We ran optB88-vdW on TiNbGe [Pmmn, no. 59] (remark: doubtful: it includes the strain energy of another functional's geometry) and found that its E$_{form}$ is -0.41 eV/atom.

We ran r2SCAN on Rb$_{2}$Cd$_{2}$SSe$_{2}$ [C2/m, no. 12] and found that its computed E$_{gap}$ is 1.75 eV.

When Ba$_{4}$N$_{2}$Se [Cmcm, no. 63] is calculated with r2SCAN, the effective mass of electrons is 0.57 m_e.

When HfSnO [P3m1] is calculated with HSE06, the bulk modulus B is 42 GPa.

When Zr6AlN [R-3] is calculated with r2SCAN, the ρ(300 K) is 83.9 μΩ cm.

When La$_{2}$B$_{2}$O$_{4}$SeS [Cm, no. 8] is calculated with SevenNet-0 (machine-learned potential), the mean atomic volume is 22.3 Å^3/atom.

We ran SCAN+rVV10 on Al$_{2}$Ge$_{4}$O$_{11}$ [P-1, no. 2] (remark: doubtful: it includes the strain energy of another functional's geometry) and found that its E$_{form}$ is -2.24 eV/atom.

We ran r²SCAN+D3(BJ) on PtVTe$_{3}$S [P3m1, no. 156] (remark: without LO-TO splitting) and found that its highest optical phonon frequency at Γ is 237 cm^-1.

When ordered Sn$_{0.5}$Ge$_{0.2}$Si$_{0.3}$ [R3m, no. 160] is calculated with HSE06, the E$_{form}$ is 0.19 eV/atom.

We ran r2SCAN on C-type Lu$_{2}$Si$_{2}$O$_{7}$ ((100) plane strained biaxially by +1.5%) and found that its lattice parameter along the a axis is 6.693 Å, its lattice constant b is 8.963 Å, its lattice parameter c is 4.798 Å, its density ρ is 6.131 g/cc, its mean NN distance is 1.738 Å and its d$_{min}$(Si–first shell) is 1.626 Å. In the lab, Lu2Si2O7 (C2/m) shows a = 6.762, b = 8.835, c = 4.711 Å (293 K, X-ray diffraction, on the paper's own axes). In the lab, unstrained Lu2Si2O7 (thortveitite type, monoclinic, C2/m) shows a density of 6.23 g/cm³.

When KNa$_{2}$AsS$_{4}$ [I-42m, no. 121] is calculated with LDA, the mean atomic volume is 24.0 Å^3/atom.

We ran PBEsol+SOC on CuAg [P-3m1, no. 164] and found that its computed E$_{gap}$ is 0.00 eV.

We ran r2SCAN on RbKCsTiOF$_{5}$ [Imm2, no. 44] (remark: doubtful) and found that its effective mass of electrons is 8.11 m_e.

We ran r2SCAN on Cd$_{4}$Hg$_{2}$S$_{4}$TeSe [P1, no. 1] ((001) plane strained biaxially by +3%) and found that its lattice parameter along the a axis is 7.614 Å, its lattice constant b is 7.616 Å, its lattice parameter c is 7.309 Å, its density ρ is 5.761 g/cc, its mean NN distance is 2.601 Å and its d$_{min}$(Cd–first shell) is 2.554 Å.

When C$_{2}$HgN$_{2}$Se$_{2}$ [P2$_{1}$/c, no. 14] is calculated with LDA, the lowest optical phonon frequency at Γ (imaginary shown as negative) is -35.03 cm^-1.

When Y$_{2}$AsN [P4/mmm, no. 123] is calculated with PBEsol, the mean atomic volume is 19.4 Å^3/atom.

We ran r²SCAN+SOC on VMoSi$_{3}$Ge [Cm, no. 8] ((100) plane strained biaxially by +1.5%) and found that its mean atomic volume is 13.8 Å^3/atom.

We ran HISS on ZnTeO4 [P2/c] (on the lattice of ZnWO4) and found that its computed E$_{gap}$ is 4.17 eV.

When Al$_{2}$Se$_{3}$ [Imm2, no. 44] is calculated with PBEsol, the computed direct gap E$_{g}$,dir is 1.391 eV. In experiments on Al2Se3 (wurtzite, P63mc), the band gap is 3.1 eV (298 K).

We ran HSEsol+SOC on InAuNiSn [P3m1, no. 156] ((11-20) plane strained biaxially by +1.5%) and found that its computed E$_{gap}$ is 0.00 eV.

We ran HISS on InGaY$_{2}$N$_{4}$ [R3m, no. 160] and found that its computed E$_{gap}$ is 2.29 eV.

We ran r2SCAN on half-Heusler LiZnAs [F-43m, no. 216] (under an applied pressure of 3 GPa) and found that its lattice parameter along the a axis is 5.818 Å, its density ρ is 4.966 g/cc, its mean NN distance is 2.519 Å, its d$_{min}$(Li–first shell) is 2.519 Å, its longest Li–X distance (X = first-shell neighbor) is 2.519 Å and its volumetric strain is -4.398 %. In the lab, LiZnAs (fluorite, F-43m) at ambient pressure shows a = 5.924 Å. In the lab, LiZnAs (zincblende, F-43m) at ambient pressure shows a density of 4.58 g/cm³.

When MgMoO$_{4}$ [Cmcm, no. 63] is calculated with r²SCAN+rVV10, the hole eff. mass (directional harmonic avg.) is 1.347 m_e.

We ran RS-DDH on K2TeI4 [I4/mmm] and found that its computed direct gap E$_{g}$,dir is 3.062 eV.

We ran LDA on Mg$_{2}$HgZn$_{3}$Te$_{6}$ [P3m1, no. 156] and found that its E$_{form}$ is -0.40 eV/atom.

We ran PBEsol on Mg$_{2}$Ge$_{4}$Te$_{2}$SSe$_{3}$ [Cm, no. 8] and found that its density ρ is 5.276 g/cc, its mean NN distance is 2.682 Å, its lattice constant b is 3.997 Å, its lattice parameter c is 6.982 Å, its mean bond length at the S site for 6-fold coordination is 2.737 Å and its mean bond length at the Te site for 6-fold coordination is 2.916 Å.

We ran PET-OMAD-S (machine-learned potential) on SrRu$_{2}$Si$_{2}$ [I4/mmm, no. 139] and found that its lowest optical phonon frequency at Γ (imaginary shown as negative) is 132.8 cm^-1.

When BaO [P6$_{3}$/mmc, no. 194] (wurtzite-type initial configuration) is calculated with PET-MAD-S 1.6 (machine-learned potential), the direction-averaged lattice contribution to the thermal conductivity at 300 K is 9.328 W m⁻¹ K⁻¹, the basal-plane (⊥ c) lattice thermal conductivity at T = 300 K is 9.278 W m⁻¹ K⁻¹, the κ$_{L}$ along the c axis at 300 K is 9.428 W m⁻¹ K⁻¹ and the κ$_{l}$,avg (300 K, no isotope scattering) is 9.361 W m⁻¹ K⁻¹. In experiments on BaO (Fm-3m), the thermal conductivity is 3 W/(m K) (300 K, experimental value quoted from Landolt-Börnstein) and the thermal conductivity is 2.3 W/(m K) (300 K).

We ran rVV10 on Si$_{2}$Sb$_{2}$TeSe$_{5}$ [P1, no. 1] and found that its E$_{form}$ is -0.28 eV/atom.

We ran SCAN on Co$_{2}$Al$_{2}$Ge [P-3m1, no. 164] and found that its computed E$_{gap}$ is 0.00 eV.

When Zr$_{3}$AlC$_{2}$ [P6$_{3}$/mmc, no. 194] (lattice fixed to that of Ti$_{3}$AlC$_{2}$) is calculated with r2SCAN, the computed E$_{gap}$ is 0.00 eV.

We ran PBEsol on L12 ScRh$_{3}$ and found that its ρ(300 K) is 14.1 μΩ cm.